Calculated properties

rev-vdW-DF2 run on Ge3Sn2C3 in P3m1 finished: mean density of states in a window of roughly ±0.2 eV centred on EF = 0.314 states/eV per atom
PBE run on Ta5Ni4Si4 in I4/m, #87 finished: maximum atom-resolved spin moment = 0.000 μB
vdW-DF-cx run on cubic tin monotelluride, +2.4% [110] uniaxial strain, lateral dimensions fixed finished: calculated band-gap energy = 0.00 eV [experiment: unstrained SnTe (NaCl type, Fm-3m): band gap = 0.18 eV (at L)]
PET-OMAD-S (machine-learned potential) run on ordered CdSe0.5Te0.5 in R-3m, #166, uniaxial strain ε = -1.2% along [0001] finished: atomic volume = 24.5 Å³ per atom
r²SCAN+D4 run on HgAlInS2Se2 in C2, #5 finished: calculated band-gap energy = 1.66 eV
PBEsol run on monoclinic ZrO2 in P21/c, +0.75% uniaxial strain along [010] finished: atomic volume = 11.6 Å³ per atom [experiment: unstrained ZrO2 (P21/c): volume = 11.88 Å³/atom (diffraction)]
LDA run on GaAlNP in P3m1, -1% biaxial strain in the (0001) plane finished: energy difference ΔE with respect to the unstrained lattice = 2.364 meV per atom, mean in-plane stress (negative in compression) = -2.557 GPa
PBE+D3(BJ) run on PNbS4 in P-6m2, #187 finished: mean density of states in a window of roughly ±0.2 eV centred on EF = 0.612 states/eV per atom
Tersoff (force field) run on 4H-SiC in P63mc (remark: without LO-TO splitting) finished: ω_max(Γ) = 974 cm-1 [experiment: SiC (3-layer polytype, F-43m): highest zone-centre phonon = 795 cm⁻¹ (Raman)]
PBEsol run on ordered SrTi0.5Zr0.5O3 in P4/mmm, #123 finished: heat of formation = -3.31 eV per atom
PET-MAD-S 1.6+D3(BJ) (machine-learned potential) run on Hf3S4Se2 in P-3m1, #164, P-3m1 atomic arrangement with 33% mixed pairs finished: energy per atom referenced to the P-3m1-ordered phase with 17% unlike pairs = -0.416 meV per atom
PBE+D3(BJ) run on VMoS2Se2 in P-6m2, +0.8% biaxial strain in the (0001) plane finished: total magnetic moment per atom = 0.15 μB per atom
rev-vdW-DF2 run on BiSb3SeTe5 in Cm, -1% biaxial strain in the (001) plane (remark: doubtful: it relaxed to a cell whose proportions differ from the given one's by over 8%) finished: atomic volume = 32.0 Å³ per atom
r2SCAN run on germanium (Ge) finished: K0 = 73 GPa [experiment: bulk modulus = 75 GPa (diamond, single crystal, adiabatic)]
LDA run on AgHgBiS3 in Cc finished: direction-averaged hole mass mh (harmonic mean) = 0.441 m_e
PBE run on YSc4InN6 in Cm, #8, under +1.2% shear between [010] and [001] finished: calculated band-gap energy = 0.65 eV
PET-OMat-S (machine-learned potential) run on ordered Ta0.5Nb0.5MoIr2Si2 in Pm, #6, -0.8% isotropic strain within the (001) plane finished: atomic volume = 14.6 Å³ per atom
PBE+D3 run on BaIn2 in P4/nmm, -4.5% uniaxial strain along [110] (remark: doubtful) finished: energy difference ΔE with respect to the unstrained lattice = 9.016 meV per atom
r²SCAN+rVV10 run on selenium (Se) in P3121, #152, +3% isotropic strain within the (0001) plane finished: calculated band-gap energy = 1.27 eV [experiment: unstrained Se (P3121): band gap = 1.79 eV]
PBE+U run on KVW2O9 in Cmmm, #65 finished: heat of formation = -2.24 eV per atom
HSE06@PBE run on ordered Ba0.5Ca0.5HfO3 in P4/mmm, #123 finished: calculated min. direct gap = 5.533 eV
PBEsol run on AgInO2 in R-3m (remark: doubtful) finished: mean density of states in a window of roughly ±0.2 eV centred on EF = 0.091 states/eV per atom
r2SCAN run on CSi7 in Pm, #6, uniaxial strain ε = -3% along [100] finished: a = 5.854 Å, cell parameter along the b axis = 3.637 Å, length of lattice vector c = 6.363 Å, volumetric mass density = 2.557 g/cm3, average nearest-neighbor distance ⟨dNN⟩ = 2.119 Å, shortest center-to-vertex distance in the C coordination polyhedron = 1.911 Å
PBEsol run on ordered Cd0.5Zn0.5Se in R3m, #160 finished: a = 4.132 Å, length of lattice vector c = 20.45 Å, volumetric mass density = 5.533 g/cm3, average nearest-neighbor distance ⟨dNN⟩ = 2.490 Å, shortest center-to-vertex distance in the Zn coordination polyhedron = 2.433 Å, maximum first-shell bond length around zinc = 2.495 Å
HSE06 run on dichromium triselenide (Cr2Se3) in R-3, #148, uniaxial strain ε = +2.25% along [0001] finished: maximum atom-resolved spin moment = 3.070 μB [experiment: unstrained Cr2Se3 (R-3): ordered moment = 2.6 μB (for Cr, 6.5 K, quoted from the magnetic structure study of Adachi et al.)]
PBEsol run on InCuO in P-42m, #111 finished: heat of formation = -0.37 eV per atom
PBE+D3(BJ) run on WMoS2Se2 in P-6m2, -1.5% biaxial strain in the (0001) plane finished: lowest Γ-point phonon frequency excluding acoustic modes (imaginary reported as negative) = 34.23 cm-1
PBE run on AgLaO2 in I41/amd finished: atomic volume = 17.1 Å³ per atom
PBE run on ScPb2TaO6 in P4/mmm, #123 finished: lowest Γ-point phonon frequency excluding acoustic modes (imaginary reported as negative) = -142.9 cm-1
PBEsol0 run on Sc2AlN3 in P-3m1, #164, uniaxial strain ε = +1.6% along [0001] finished: calculated band-gap energy = 2.13 eV
TPSS run on LaTe2 in P4/nmm finished: mean density of states in a window of roughly ±0.4 eV centred on EF = 0.203 states/eV per atom
SevenNet-l3i5 (machine-learned potential) run on Hf2Zr2CN2 in R3m, -0.75% biaxial strain in the (0001) plane finished: energy difference ΔE with respect to the unstrained lattice = 1.979 meV per atom, mean in-plane stress (negative in compression) = -3.018 GPa